Calculated properties

Mn2N (dimanganese nitride) [P63/mmc, no. 194]
functional: DFT (PBEsol)
average volume per atom: 8.5 Å3/atom

AuPt [P4/mmm, no. 123], 1 + 1 superlattice
functional: EAM (force field)
remark: doubtful: it relaxed to a cell whose proportions differ from the given one's by over 8%
average volume per atom: 16.0 Å3/atom

In2Sn2BiSb [P-4m2]
functional: r2SCAN meta-GGA
average volume per atom: 33.0 Å3/atom

Ni4CdSc [F-43m, no. 216], -2% uniaxial strain along [001]
functional: HSE06 hybrid DFT
average volume per atom: 13.2 Å3/atom

β-tin, +3% uniaxial strain along [110]
functional: DFT (PBEsol)
average volume per atom: 27.1 Å3/atom
measured: unstrained Sn (I41/amd): volume = 27.05 Å³/atom (diffraction)

ordered PbGe0.5Sn0.5 [Pmm2, no. 25], at 1.5 GPa
functional: r2SCAN meta-GGA
average volume per atom: 34.0 Å3/atom

Ag2NaKC4N4 [P2/m, no. 10], at 4 GPa
functional: r2SCAN meta-GGA
average volume per atom: 15.8 Å3/atom

Ba2AlNbO6 (barium aluminum niobate) [Fm-3m, no. 225], +3% uniaxial strain along [111]
functional: r2SCAN meta-GGA
average volume per atom: 12.9 Å3/atom

Mo2Ta8TiHf [P-1, no. 2]
functional: PET-MAD-S 1.6 (machine-learned potential)
average volume per atom: 17.9 Å3/atom

CaO2 (calcium peroxide) [Cmcm, no. 63]
functional: MACE-MPA-0+D3(BJ) (machine-learned potential)
average volume per atom: 14.2 Å3/atom

ZnCo4La2Ge3 [P-4m2, no. 115]
functional: MACE-MPA-0 (machine-learned potential)
average volume per atom: 16.9 Å3/atom

hexagonal Ga2S3 [P61]
functional: r2SCAN meta-GGA
average volume per atom: 22.0 Å3/atom
measured: Ga2S3 (Cc): volume = 21.34 Å³/atom (294 K, diffraction)

AlAsSiSe [P3m1, no. 156], +2% uniaxial strain along [11-20]
functional: rVV10
average volume per atom: 24.8 Å3/atom

AgNi2Co [R-3m, no. 166]
functional: HSE06 hybrid DFT
remark: doubtful: the cell isn't fully relaxed
average volume per atom: 13.5 Å3/atom

TiSi3O8 [Pmmm, no. 47]
functional: DFT (PBEsol)
average volume per atom: 8.5 Å3/atom

ordered Mg0.2Cd0.8Te [I-4m2, no. 119]
functional: r2SCAN meta-GGA
average volume per atom: 35.0 Å3/atom